Formula, Space group, Case, Theory, Average volume per atom [Å3/atom], measured
RhIn2, P4/mmm, -, BEEF-vdW, 22, -
Nb4Pt, Fmmm, -, PET-OMAD-S (machine-learned potential), 17, -
InAlPSb, R3m, -, GGA-PBEsol, 27, -
PtPdSi, P4/nmm, -, GGA-PBEsol, 14, -
Al2InP3, P6322, -, GGA-PBEsol, 18, -
V4Mo3W, Fmmm, -, r²SCAN, 14, -
ordered CaSe0.5Te0.5, P4/mmm, -, GGA-PBEsol, 28, -
gamma-Ni2SiO4, -, -, GGA-PBEsol, 9, "volume 9.30 Å³/atom (296 K, diffraction)"
Pt5Ag3, Cmmm, -, HSE, 16, -
Ir2Bi2SeS, P21, -, PET-MAD-S 1.6 (machine-learned potential), 21, -
YNbO4, F-43m, -, WC, 32, YNbO4 (C2/c): volume 12.22 Å³/atom (diffraction)
Fe3Si, Fm-3m, -2.4% uniaxial strain along [110], rMS-RPBEl, 11, unstrained Fe3Si (Fm-3m): volume 11.34 Å³/atom (diffraction)